Crystal; Symmetry; System; Method; Remark; Result; experiment
Ag2SnGeAs2; P1; -; MACE-MPA-0 (machine-learned potential); -; "G_H 7.05 GPa; modulus of elasticity (Hill average) 19.64 GPa; polycrystalline Poisson's ratio ν (Hill average) 0.393; polycrystalline longitudinal sound velocity 2.468 km/s; S-wave velocity of the polycrystalline material 1.038 km/s; elastic Debye temperature θ_D 121.9 K"; -
Ge3CO8; C2; -; GGA-PBEsol; without LO-TO splitting; highest-frequency Γ mode without LO–TO splitting 1046 cm-1; -
silicon ditelluride; Ibam; (001)-plane biaxial strain: +1.5%; r2SCAN+D3(BJ); -; V/N 36 A^3/atom; -
ScMnAsO; P4/nmm; (001)-plane biaxial strain: +0.5%; HSE06 hybrid DFT; without LO-TO splitting; highest-frequency Γ mode without LO–TO splitting 483 cm-1; -
HfRu2As2; I4/mmm; using the HfRu2P2 cell parameters; r2SCAN meta-GGA; -; "average nearest-neighbor distance 2.414 Å; As-site bond length averaged over the 5 nearest neighbours 2.295 Å"; -
Cu2CdPbS4; I-42m; using the Cu2CdGeS4 cell parameters; PET-MAD-S 1.6 (machine-learned potential); without LO-TO splitting; highest-frequency Γ mode without LO–TO splitting 357 cm-1; -
CdInAsS; R3m; -; r2SCAN meta-GGA; -; elastic Debye temperature θ_D 237.9 K; -
BeZn4SSe4; R3m; -; HSE06 hybrid DFT; -; heat of formation -0.9 eV/atom; -
NiPtPb2; P-3m1; -; GGA-PBEsol; -; "near-Fermi-level density of states (DOS, window half-width ≈ 0.2 eV) 0.480 states/eV per atom; mean magnitude of the group velocity on the Fermi surface 7.928 10⁵ m/s; G_H 40.21 GPa; modulus of elasticity (Hill average) 107.4 GPa; second-order elastic constant C11 143.1 GPa; second-order elastic constant C12 86.33 GPa"; -
Ga4AlP2Sb3; R3m; on the lattice of Ga4AlP2As3; DFT-LDA; -; computed band gap 0.0 eV; -
Y4HfZrZn6; C2/m; -; DFT-LDA; -; near-Fermi-level density of states (DOS, window half-width ≈ 0.4 eV) 0.931 states/eV per atom; -
palladium; Fm-3m; -; PBEsol+DMFT; -; "maximum PM-phase persistent d-shell moment 0.135 μ_B; maximum short-time (τ = 0) d-shell moment 0.734 μ_B; QP mass enhancement 1.292"; -
CsRb2Ir3Se6; Cm; -; MACE-MPA-0 (machine-learned potential); -; "G_H 28.35 GPa; modulus of elasticity (Hill average) 72.56 GPa; polycrystalline Poisson's ratio ν (Hill average) 0.280; polycrystalline longitudinal sound velocity 3.546 km/s; S-wave velocity of the polycrystalline material 1.961 km/s; elastic Debye temperature θ_D 221.2 K"; -
TiNbWAl9; Fmm2; -; GGA-PBEsol; -; elastic Debye temperature θ_D 603.9 K; -
indium(III) nitride; F-43m; -; PET-OMAD-S (machine-learned potential); -; "G_H 51.63 GPa; modulus of elasticity (Hill average) 136.8 GPa; second-order elastic constant C11 169.7 GPa; second-order elastic constant C12 110.9 GPa; second-order elastic constant C44 75.23 GPa; maximum zone-centre vibrational frequency of the computational cell 556.8 cm-1"; -
hcp cobalt metal; P6_3/mmc; +1.5% [1-100]/[0001] shear strain; r2SCAN meta-GGA; -; "near-Fermi-level density of states (DOS, window half-width ≈ 0.2 eV) 0.777 states/eV per atom; mean magnitude of the group velocity on the Fermi surface 3.603 10⁵ m/s; degree of spin polarisation around E_F -68.07 %; maximum atom-resolved spin moment 1.822 μ_B; strain energy 0.601 meV per atom; shear stress τ 1.282 GPa"; unstrained Co (P63/mmc): ordered moment 1.71 μB (powder, for Co)